Calculated properties

In3PAsSb (Imm2, #44), (100) face, t_film = 8.9 Å by PBEsol → theoretical lowest direct bandgap 0.625 eV
AlN (F-43m), (110) surface, 7.7 Å film by HSE06 → theoretical lowest direct bandgap 3.922 eV [experiment: AlN (F-43m): smallest direct gap = 5.93 eV (film, spectroscopic ellipsometry)]
ferroelectric sodium nitrite, (010) face, t_film = 5.4 Å by r²SCAN → theoretical lowest direct bandgap 2.925 eV [experiment: bulk NaNO2 (Imm2): optical gap = 3.14 eV (single crystal, 298 K, approximate, optical absorption edge)]
Cs3HBr2 (P-6m2), (11-20) surface, 4.9 Å film by HSE06@PBE → theoretical lowest direct bandgap 3.573 eV
MgCaCl4 (P2/m) by HSE06@PBE → theoretical lowest direct bandgap 6.421 eV
LaYO2I2 (Imma, #74) by optB88-vdW → theoretical lowest direct bandgap 3.546 eV
MgScGaO4 (R3m, #160), (11-20) face, t_film = 6.6 Å by PBE → theoretical lowest direct bandgap 3.344 eV
cubic diamond (carbon), (111) face, film thickness: 6.2 Å, termination: H by PBE+D4 (remark: doubtful) → theoretical lowest direct bandgap 5.058 eV [experiment: bulk C (diamond, Fd-3m): smallest direct gap = 7.35 eV]
rutile-type silica, (110) face, t_film = 9.0 Å by HSE06@PBE → theoretical lowest direct bandgap 5.514 eV [experiment: bulk SiO2 (P42/mnm): optical gap = 8.75 eV (single crystal, 290 K, optical absorption threshold)]
WTeSe (C2/m, #12), sheet, 1-layer-thick film by HSE06@PBE → theoretical lowest direct bandgap 1.883 eV
KCaCO3F (P-6m2, #187), (11-20) face, t_film = 12.9 Å by LDA → theoretical lowest direct bandgap 3.855 eV
argutite (germania) by HSE06@PBE → theoretical lowest direct bandgap 3.420 eV [experiment: band gap = 4.68 eV (rutile)]
MgHgS2 (R3m, #160) by PBE → theoretical lowest direct bandgap 0.730 eV
Ge2BiSb3Te8 (Cm), sheet, 1 layer by r²SCAN+rVV10 → theoretical lowest direct bandgap 0.670 eV
NaBiSSe (R3m, #160), (11-20) face, t_film = 4.1 Å by HSE06@PBE → theoretical lowest direct bandgap 3.061 eV
Al2PSb (P3m1, #156), (11-20) face, t_film = 4.1 Å by WC → theoretical lowest direct bandgap 1.818 eV
Mg3ZnO4 (I4/mmm, #139), (100) face, t_film = 6.4 Å by HSE06@PBE → theoretical lowest direct bandgap 4.520 eV
gamma-triphosphorus pentanitride, (100) face, t_film = 5.2 Å by PBE0@PBE → theoretical lowest direct bandgap 4.023 eV
GaAlO3 (R3c), (11-20) surface, 4.9 Å film by RPBE → theoretical lowest direct bandgap 2.130 eV [experiment: GaAlO3 (alloy, R-3c): band gap = 6.45 eV (film, XPS energy-loss onset)]
BiScSTe2 (R3m, #160), sheet, 1-layer-thick film by r²SCAN+rVV10 → theoretical lowest direct bandgap 1.153 eV
KNaI2 (R-3m, #166), (11-20) face, t_film = 9.4 Å by HSEsol → theoretical lowest direct bandgap 4.399 eV
lead metaantimonate (PbSb2O6) (P-31m, #162), (11-20) face, t_film = 8.1 Å by HSE06 → theoretical lowest direct bandgap 3.487 eV
baddeleyite-type TaNO by HSE06@PBE → theoretical lowest direct bandgap 3.502 eV [experiment: smallest direct gap = 2.67 eV (powder, optical)]
CeZrO2S2 (R3m, #160) by PBE+D3(BJ) → theoretical lowest direct bandgap 1.142 eV
wurtzite silicon carbide, (10-10) face, film thickness: 16.0 Å, termination: H by PBE+D4 → theoretical lowest direct bandgap 2.913 eV [experiment: bulk SiC (cubic, F-43m): smallest direct gap = 6.0 eV (300 K)]
HfSnSe4 (C2/m, #12), sheet, 2L by PBE+D3(BJ) → theoretical lowest direct bandgap 0.900 eV
InAlO3 (C2/m, #12), (100) face, t_film = 6.3 Å by PBE0@PBE → theoretical lowest direct bandgap 4.994 eV
CaFCl (P63/mmc, #194), (11-20) face, t_film = 5.9 Å by PBE+D3(BJ) → theoretical lowest direct bandgap 5.180 eV
SnSi5 (I-4m2, #119) by LDA → theoretical lowest direct bandgap 0.231 eV
Ge2PBr (Pmn21, #31), sheet, 1-layer-thick film by LDA → theoretical lowest direct bandgap 1.140 eV
SnSi3 (Fmm2, #42) by r²SCAN → theoretical lowest direct bandgap 0.484 eV
monoclinic Ba2BiTaO6, (010) face, t_film = 12.2 Å by PBE → theoretical lowest direct bandgap 2.624 eV [experiment: Ba2BiTaO6 (R-3): band gap = 3.2 eV (film, 40 nm, optical absorption)]